Simulation summary

Compound, Symmetry, System, experiment, Theory, Remark, Result
Mo4 Nb1 W2, #12, "+1.6% strain along [001], no Poisson relaxation", -, DFT-PBEsol, -, N(E) within ~0.2 eV of E_F 0.497 states/eV per atom; uniaxial stress σ (positive in tension) 6.429 GPa
C4H4As8, P21/c, -, -, rVV10, -, orientationally averaged effective hole mass (harmonic average) 0.964 mₑ
Cu2 Ge1 O6 Sn1, #25, -1% (001) biaxial strain, -, r2SCAN+D3(BJ), -, cell volume per atom 12 Å^3/atom
Ge4 Pd1 Pt3, #6, lattice fixed to that of Pt3NiGe4, -, DFT-PBEsol, -, calculated E_gap 0.0 eV
Ge2 Hf1 Ta1 Zr2, #99, -, -, hybrid DFT (HSE06), -, elastic stiffness coefficient c33 313.1 GPa; elastic stiffness coefficient c44 68.35 GPa; polycrystalline Poisson's ratio ν (Hill average) 0.339; polycrystalline longitudinal elastic wave velocity v_l 4.539 km s⁻¹; transverse sound velocity v_t of the polycrystalline aggregate 2.239 km s⁻¹; elastic Debye temperature θ_D 281.3 K
Li1 O8 P3, #12, -, -, hybrid DFT (HSE06), doubtful: it relaxed to a cell whose proportions differ from the given one's by over 8%, calculated E_g^dir 7.132 eV; median optical transition energy 15.58 eV
Mn2N, P42/mnm, -, -, PBEsol+SOC, -, magnetization M 1.5 μB/atom
CoI3, C2/m, +0.8% uniaxial strain along [010], -, r2SCAN+rVV10, -, cell volume per atom 31 Å^3/atom
Au1 Mg3 Rh4, #141, -, -, DFT-PBEsol, -, N(E) within ~0.4 eV of E_F 0.849 states/eV per atom; E − E(P4/mmm ordering) -8.582 meV atom⁻¹
AsS, P63/mmc, -, "AsS (P21/c): volume 24.90 Å³/atom (296 K, diffraction)", rev-vdW-DF2, -, cell volume per atom 19 Å^3/atom
tetragonal TaRu, -, +1% (100) biaxial strain, -, TM, -, N(E) within ~0.2 eV of E_F 0.994 states/eV per atom; average Fermi velocity 4.832 10⁵ m/s; strain energy 3.898 meV atom⁻¹; average in-plane stress (tensile positive) 4.042 GPa
delta3-molybdenum mononitride, -, under 20 GPa pressure, MoN (P63mc) at ambient pressure: volume 10.01 Å³/atom (diffraction), DFT-PBEsol, -, cell volume per atom 9 Å^3/atom
Be1 F6 Ge1 K1 Na1, #146, -, -, PET-MAD-S 1.6+D3(BJ) (machine-learned potential), -, minimum optical phonon frequency ω_min at the Γ point (imaginary modes negative) 57.08 cm^-1
Li2 Pt1 Sr1, #63, -, -, hybrid DFT (HSE06), -, cell volume per atom 23 Å^3/atom
alpha-PbO2, Pbcn, -0.8% uniaxial strain along [001], unstrained PbO2 (Pbcn): volume 13.49 Å³/atom (diffraction), PET-OMAD-S (machine-learned potential), -, cell volume per atom 14 Å^3/atom
BaNaBiS3, P21/m, on the lattice of BaAgBiS3, -, hybrid DFT (HSE06), -, calculated E_gap 2.3 eV
rhombohedral bismuth, -, -, -, BEEF-vdW, "doubtful: the k-mesh, or the interpolation on it, may be too coarse", N(E) within ~0.2 eV of E_F 0.108 states/eV per atom
Ga1 O3 Si1, #162, "[1-100], [0001] shear strain component = +0.75%", -, hybrid DFT (HSE06), -, calculated E_g^dir 5.407 eV; orientationally averaged effective hole mass (harmonic average) 0.590 mₑ; strain energy 0.100 meV atom⁻¹; shear stress 0.343 GPa
As1 Cu5 Ti1, #123, -, -, DFT (r2SCAN), -, N(E) within ~0.2 eV of E_F 0.668 states/eV per atom
B1 Ga1 N1 Sb1, #156, -, -, r2SCAN+rVV10, -, cell volume per atom 15 Å^3/atom
Ca1 Cd2 O3, #65, -, -, DFT-PBEsol, -, cell volume per atom 15 Å^3/atom
In3 P2 Sb1, #139, -, -, HISS, -, cell volume per atom 23 Å^3/atom
Nb2Ag, Cmmm, -, -, DFT (LDA), -, N(E) within ~0.2 eV of E_F 0.912 states/eV per atom
Co3 Pt2, #164, -, -, PET-OMat-S (machine-learned potential), without LO-TO splitting, ω_max(Γ) 278 cm^-1
Mn2C, I4/mcm, -, -, rev-vdW-DF2, -, magnetization M 0.2 μB/atom
F3 Ga4 P3, #8, -, -, GLLB-SC, "doubtful: the cells may differ in a second way, such as a distortion that only some of them made, so their differences needn't come from the stated change", orientationally averaged effective hole mass (harmonic average) 0.333 mₑ
Mo1 Nb2 V3, #166, -, -, hybrid DFT (HSE06), -, ΔH_f -0.1 eV/atom
fergusonite gadolinium niobate, -, -2% [010] uniaxial strain, -, DFT-PBEsol, -, cell volume per atom 12 Å^3/atom
Au2 Ni1 Pd3, #123, opposite spins on successive (110) layers, -, DFT-PBEsol, -, ρ 14.56 g/cm3; average nearest-neighbour interatomic distance 2.672 angstrom
FePt3Pd3, Cm, on the lattice of FeCo3Pd3, -, hybrid DFT (HSE06), -, N(E) within ~0.2 eV of E_F 0.503 states/eV per atom; spin polarisation near the Fermi level -40.65 %; largest local magnetic moment (spin contribution) 3.557 μ_B
Be1 Hg2 Mg1 Te4, #156, -, -, r2SCAN0, -, calculated E_g^dir 1.873 eV
Be2 Cd3 Se3 Te2, #160, -, -, PET-OMat-S (machine-learned potential), -, elastic stiffness coefficient c44 15.79 GPa; polycrystalline Poisson's ratio ν (Hill average) 0.333; polycrystalline longitudinal elastic wave velocity v_l 3.612 km s⁻¹; transverse sound velocity v_t of the polycrystalline aggregate 1.808 km s⁻¹; elastic Debye temperature θ_D 201.5 K